First-principles data

compound	symmetry	functional	result	experimental value
Zr$_3$Zn	P$\bar{6}$m2, no. 187	r²SCAN	calculated density 6.533 g/cc; mean nearest-neighbor separation 3.031 Å; a-axis lattice constant 3.174 Å; lattice parameter c 9.881 Å; average Zn-site bond length (12 nearest neighbors) 3.080 Å	-
BSe	Fm-3m	r2SCAN+rVV10	calculated density 5.769 g/cc; mean nearest-neighbor separation 2.347 Å; a-axis lattice constant 4.693 Å; shortest distance between boron and a neighbouring atom 2.347 Å	-
TaSe$_2$F	Imma, no. 74	r²SCAN	calculated density 5.782 g/cc; mean nearest-neighbor separation 2.300 Å; a-axis lattice constant 6.476 Å; b 10.01 Å; lattice parameter c 6.341 Å; average Se-site bond length (2 nearest neighbors) 2.445 Å	-
ordered InTe$_{0.5}$S$_{0.5}$	Pmn2$_1$, no. 31	GGA-PBEsol	calculated density 5.888 g/cc; mean nearest-neighbor separation 2.627 Å; a-axis lattice constant 4.192 Å; b 4.723 Å; lattice parameter c 11.09 Å; average bond length from S to its 3 closest atoms 2.590 Å	-
GaSbTeO$_6$	P312, no. 149	HSE	calculated density 4.894 g/cc; mean nearest-neighbor separation 2.030 Å; a-axis lattice constant 5.241 Å; average Ga-site bond length (6 nearest neighbors) 2.741 Å	-
Rb2CsIrO6	Fm-3m	r²SCAN	calculated density 4.802 g/cc; mean nearest-neighbor separation 2.245 Å; a-axis lattice constant 9.356 Å; average Cs-site bond length (6 nearest neighbors) 2.830 Å	-
LaHAt2	P63/mmc	HSE06+D3	calculated density 7.293 g/cc; mean nearest-neighbor separation 2.897 Å; a-axis lattice constant 4.253 Å; lattice parameter c 16.27 Å; average La-site bond length (3 nearest neighbors) 2.456 Å	-
K$_2$CsBr$_3$	Immm, no. 71	r²SCAN	calculated density 3.075 g/cc; mean nearest-neighbor separation 3.327 Å; a-axis lattice constant 4.804 Å; b 6.942 Å; lattice parameter c 14.60 Å; shortest distance between potassium and a neighbouring atom 3.272 Å	-
WCaF$_6$	P312, no. 149	r²SCAN	calculated density 4.654 g/cc; mean nearest-neighbor separation 2.004 Å; a-axis lattice constant 5.194 Å; lattice parameter c 5.159 Å; average Ca-site bond length (6 nearest neighbors) 2.261 Å	-
YNiGa	P63/mmc	GGA-PBEsol	calculated density 6.718 g/cc; mean nearest-neighbor separation 2.621 Å; a-axis lattice constant 4.216 Å; lattice parameter c 6.980 Å; average Ga-site bond length (3 nearest neighbors) 2.434 Å	-
CdBeSSe	Pmc2$_1$, no. 26	r²SCAN	calculated density 4.634 g/cc; mean nearest-neighbor separation 2.256 Å; a-axis lattice constant 3.843 Å; b 6.866 Å; lattice parameter c 6.315 Å; average Be-site bond length (4 nearest neighbors) 2.205 Å	-
MgScNi	Cmcm	r²SCAN	calculated density 4.075 g/cc; mean nearest-neighbor separation 2.704 Å; a-axis lattice constant 4.210 Å; b 8.973 Å; lattice parameter c 5.522 Å; average Ni-site bond length (9 nearest neighbors) 2.750 Å	-
NiPt$_2$Nb	C2/m, no. 12	r²SCAN	calculated density 15.38 g/cc; mean nearest-neighbor separation 2.742 Å; average bond length from Nb to its 12 closest atoms 2.745 Å	-
silver hydride	P6$_3$/mmc, no. 194	r²SCAN	calculated density 8.699 g/cc; mean nearest-neighbor separation 2.183 Å; a-axis lattice constant 3.039 Å; lattice parameter c 5.197 Å; average H-site bond length (6 nearest neighbors) 2.183 Å	-
DyRuAsO	P4/nmm	GGA-PBEsol	calculated density 9.236 g/cc; mean nearest-neighbor separation 2.328 Å; a-axis lattice constant 3.990 Å; lattice parameter c 8.005 Å; average Dy-site bond length (4 nearest neighbors) 2.248 Å	a = 4.022 Å
ordered In$_{0.75}$Ga$_{0.25}$P$_{0.5}$Sb$_{0.5}$	Pmm2, no. 25	r²SCAN	calculated density 5.209 g/cc; mean nearest-neighbor separation 2.617 Å; a-axis lattice constant 4.315 Å; b 4.338 Å; lattice parameter c 12.26 Å; average Ga-site bond length (4 nearest neighbors) 2.565 Å	-